DFT results

GGA-PBEsol run on lanthanum iron silicide (LaFeSi) (#129), uniaxial [110] strain of -1% (remark: without LO-TO splitting) finished: top optical phonon = 397 cm-1
GGA-PBE run on ordered Sc₀.₅Al₀.₅N (#156) (remark: without LO-TO splitting) finished: top optical phonon = 654 cm-1
DFT-LDA run on MgCd₂S₂Se (#156) (remark: without LO-TO splitting) finished: top optical phonon = 346 cm-1
PET-OMAD-S (machine-learned potential) run on lithium silver copper selenide (LiAg₂CuSe₂) (#187) (remark: without LO-TO splitting) finished: top optical phonon = 352 cm-1
GFN1-xTB (tight binding) run on carborundum (#194) (remark: without LO-TO splitting) finished: top optical phonon = 889 cm-1; vs lab value: SiC (3-layer polytype, F-43m): highest zone-centre phonon = 795 cm⁻¹ (Raman)
DFT-LDA run on FeOCl-type titanium nitride bromide, +0.75% (001) biaxial strain (remark: without LO-TO splitting) finished: top optical phonon = 652 cm-1
PET-OMat-S+D3(BJ) (machine-learned potential) run on B20 cobalt monosilicide (#198), +1.6% (111) biaxial strain (remark: without LO-TO splitting) finished: top optical phonon = 447 cm-1; vs lab value: unstrained CoSi (B20 cubic, P213): highest zone-centre phonon = 423.4 cm⁻¹ (single crystal, 40 K, inelastic neutron scattering)
PET-OMAD-S (machine-learned potential) run on In4AsSb3 (P-4m2), at 1 GPa (remark: without LO-TO splitting) finished: top optical phonon = 200 cm-1